{"compound": "β-N₄Si₃(0001) surface", "space_group": "P6₃/m", "system": "film thickness 4.4 Å", "method": "DFT-PBE", "specific surface energy [J m-2]": 2.8, "measured": "N4Si3 (phase not stated): mean surface energy = 1.8 J/m² (clean powder)"}
{"compound": "monoclinic GeO₄Si(010) surface", "space_group": "Cc", "system": "film thickness 4.4 Å", "method": "DFT-PBEsol", "CBM depth below vacuum [eV]": 4.3}
{"compound": "orthorhombic Ge₇Pb", "space_group": "Pmm2", "system": "neutral Liᵢ defect, 32-site supercell, μ_Pb at the Pb-rich limit", "method": "DFT-r2SCAN", "E_form [eV]": 0.1}
{"compound": "tetragonal Cu₂Ge₂HfTi(100) surface", "space_group": "I4mm", "system": "film thickness 7.4 Å", "method": "DFT-PBE", "calculated energy band gap [eV]": 0.0}
{"compound": "orthorhombic HfO₄Zr(010) surface", "space_group": "Pmmn", "system": "film thickness 7.2 Å", "method": "HSE03", "ionisation energy [eV]": 6.9}
{"compound": "orthorhombic Fe₂NiPt(110) surface", "space_group": "Pmmm", "system": "film thickness 6.4 Å", "method": "DFT-PBEsol", "E_vac − E_F [eV]": 5.1}
{"compound": "orthorhombic SbTe₄V(100) surface", "space_group": "Pmn2₁", "system": "film thickness 3.6 Å", "method": "DFT-PBE", "CBM depth below vacuum [eV]": 4.3}
{"compound": "SrAgSF", "space_group": "P4/nmm", "system": "(100) surface, 4.0 Å film", "method": "rev-vdW-DF2", "ionisation energy [eV]": 4.8}
{"compound": "orthorhombic LiNbOS", "space_group": "Pmm2", "system": "neutral V_S defect, 32 atoms/cell", "method": "DFT-PBE", "mean outward displacement of first-shell atoms from the defect site [Å]": -0.353, "max. displacement of host atoms [Å]": 1.305}
{"compound": "α-GeSe", "system": "free-standing 2D crystal, 2 monolayers", "method": "DFT (LDA)", "ionisation energy [eV]": 4.5, "measured": "GeSe (orthorhombic layered, Pnma): ionisation energy = 5.48 eV (XPS)"}
{"compound": "tetragonal AsIn₂Sb", "space_group": "P4̄m2", "method": "DFT-PBE", "cell volume per atom [Å³/atom]": 33}
{"compound": "orthorhombic AgF₂Li(110) surface", "space_group": "Pmn2₁", "system": "film thickness 8.5 Å", "method": "DFT-PBE", "specific surface energy [J m-2]": 0.2}